C10H4F2 (P21/c): calculated and measured properties

Volume: expt.: 11.49 Å³/atom (180 K, diffraction) | calculated: r²SCAN+rVV10 10.74 Å³/atom